Computed values

At the DFT (PBEsol) level, Bi4Cd2PbSn (I-4, No. 82) shows a volume of 38 Å³ per atom.
According to DFT (PBEsol), AsB4P2Sb (P3m1, No. 156) has a formation energy of 0.0 eV per atom.
At the r2SCAN meta-GGA level, BiCuO4 (Cmmm) (+1% biaxial strain in the (001) plane, other dimensions held) shows a lowest optical phonon at the zone centre (negative if imaginary) of 132.2 cm⁻¹.
According to DD-r2SCANH, Zn2SSe (P3m1) (at 2 GPa) has a theoretical band gap of 3.2 eV.
According to HSE06 hybrid DFT, LiNbO6Sc2 (R3, No. 146) has a theoretical smallest direct gap of 5.629 eV.
According to MS-B86bl, CoNi3Ag2 (P2/m) (remark: doubtful: it includes the strain energy of another functional's geometry) has a formation energy of 0.2 eV per atom.
According to DFT (PBEsol), InTa3 (Pm-3n, No. 223) has a density of states within about 0.2 eV of the Fermi level of 1.469 states/eV per atom.
According to AM05, NiCu2 (I4/mmm) has a volume of 11 Å³ per atom.
According to PET-OMat-S (machine-learned potential), As2Ni2Zr (P-3m1, No. 164) has a lowest optical phonon at the zone centre (negative if imaginary) of 95.36 cm⁻¹.
According to r2SCAN meta-GGA, HfN3V2 (P-6m2, No. 187) has a phonon-limited resistivity at 300 K of 44 μΩ cm.
According to r2SCAN+rVV10, PtS3Sn2Te3 (P3m1, No. 156) has a lowest optical phonon at the zone centre (negative if imaginary) of 16.07 cm⁻¹.
At the DFT (PBEsol) level, InNi6Sn5 (R32, No. 155) shows a density of states within about 0.4 eV of the Fermi level of 0.515 states/eV per atom, a shear modulus (Hill average) of 48.45 GPa, a Young's modulus (Hill average) of 128.8 GPa, a highest zone-centre vibration of the computed cell of 258.1 cm⁻¹, a Poisson's ratio (Hill average) of 0.329 and a longitudinal speed of sound in a polycrystal of 4.665 km/s.
According to r2SCAN meta-GGA, Al4CuRh5 (P4/mmm, No. 123) has a density of states within about 0.2 eV of the Fermi level of 0.277 states/eV per atom.
At the HSE06 hybrid DFT level, Cd3HgZn2Te6 (P3m1) (at 1 GPa) shows a theoretical smallest direct gap of 1.141 eV.
At the DFT (PBEsol) level, CuLaTe (P-6m2, No. 187) shows a formation energy of -0.8 eV per atom.
At the HSE06 hybrid DFT level, CdSn2I6 (C2/m) (+1% uniaxial strain along [100], other dimensions held) shows a theoretical smallest direct gap of 2.598 eV.
According to PBEsol+DMFT, Fe2Mn3Ni (C2/m, No. 12) (in the unit cell of Fe2Pd3Ni) has a theoretical band gap of 0.0 eV.
At the DFT (PBEsol) level, arsenopyrite-type RuSbTe shows a lowest optical phonon at the zone centre (negative if imaginary) of 78.82 cm⁻¹, a mean lattice thermal conductivity at 300 K of 18.41 W/(m K) and a mean lattice thermal conductivity at 300 K with a single isotope of each element of 19.48 W/(m K).
According to DFT-LDA, zinc-blende ZnSe (F-43m) (-1% biaxial strain in the (110) plane) has a volume of 21 Å³ per atom. In experiments on unstrained ZnSe (F-43m), the volume is 22.76 Å³/atom (diffraction).
At the PET-OMAD-S (machine-learned potential) level, KBaSb (P63/mmc) shows a volume of 37 Å³ per atom.
According to r2SCAN meta-GGA, Sc2TiO5 (Cmcm) has a hole mass (harmonic mean over directions) of 1.423 m_e.
At the HSE06 hybrid DFT level, CsIO4 (I4_1/amd, No. 141) shows a formation energy of -0.6 eV per atom.
According to r2SCAN+rVV10, HfTe6TiZr (P312, No. 149) has a theoretical band gap of 0.0 eV.
According to r2SCAN+D3(BJ), Al3As3GaSb (R3m, No. 160) has a formation energy of -0.4 eV per atom.